First-principles data

Al2NiRu (P4/mmm, tetragonal) by PBEsol => atomic volume 12.5 Å^3/atom
NiMoP2 (P63/mmc) by MACE-MPA-0 (machine-learned potential) => atomic volume 13.3 Å^3/atom
NbZrO4 (P-4m2, tetragonal) by MACE-MPA-0 (machine-learned potential) => atomic volume 11.3 Å^3/atom
PtZrSi (Pnma, orthorhombic) by PBEsol => atomic volume 16.1 Å^3/atom; vs experimental value: volume = 16.17 Å³/atom (295 K, diffraction)
ordered Zr0.5Ti0.5Se2 (P2/m, monoclinic) by PBE+D3(BJ) => atomic volume 22.3 Å^3/atom; vs experimental value: volume = 23.13 Å³/atom (diffraction)
ZrHfSr2O6 (I4/m, tetragonal) by SevenNet-l3i5+D3(BJ) (machine-learned potential) => atomic volume 13.9 Å^3/atom
ThCr2Si2-type Ni2BaAs2 by PET-OMat-S (machine-learned potential) => atomic volume 20.3 Å^3/atom
OsO2 (P42/mnm, tetragonal) by PBEsol => atomic volume 10.6 Å^3/atom; vs experimental value: volume = 10.75 Å³/atom (diffraction)
Ga9InY2N12 (P1, triclinic) by GFN1-xTB (tight binding) => atomic volume 12.7 Å^3/atom
TiPtSi (F-43m) by PBEsol => atomic volume 16.6 Å^3/atom
In3AsSb2 (Cmc21, orthorhombic) by PET-OMat-S (machine-learned potential) => atomic volume 28.2 Å^3/atom
rutile TiO2 (P42/mnm, tetragonal) by PBE => atomic volume 10.7 Å^3/atom; vs experimental value: volume = 10.40 Å³/atom (diffraction)